First-principles data

| formula | space group | case | theory | calculated energy band gap [eV] | measured |
|---|---|---|---|---|---|
| NbRu$_3$O$_8$ | Cmmm | pressurized to 6 GPa | DFT (r2SCAN) | 0.00 | - |
| BaPbTi2O6 | Pmm2 | +1.6% biaxial strain in the (010) plane | hybrid DFT (HSE06) | 3.32 | - |
| AgAlSeTe | Cc | under biaxial strain of -3.6% in the (001) plane, other dimensions fixed | HSE06@PBE | 2.18 | - |
| MgNi$_4$S$_6$ | R$\bar{3}$ | -1% axial strain in the [0001] direction | DFT (r2SCAN) | 0.00 | - |
| Ni$_3$TeO$_6$ (nickel orthotellurate) | R3 | - | B3LYP | 2.76 | band gap 2.6 eV (single crystal, optical transmittance) |
| ordered ZnS$_{0.5}$Te$_{0.5}$ | P$\bar{4}$m2 | under biaxial strain of -2.25% in the (110) plane | rev-vdW-DF2 | 0.74 | unstrained ZnS0.5Te0.5 (alloy): band gap 2.36 eV |
| WMoSe4 | P-6m2 | +1.2% biaxial strain in the (0001) plane | hybrid DFT (HSE06) | 1.21 | Mo0.5W0.5Se2 (monolayer, P63/mmc): optical gap 1.65 eV (monolayer, 12 K, photoluminescence) |
| Th$_2$CeO$_6$ | Immm | - | r2SCAN+D4 | 2.19 | - |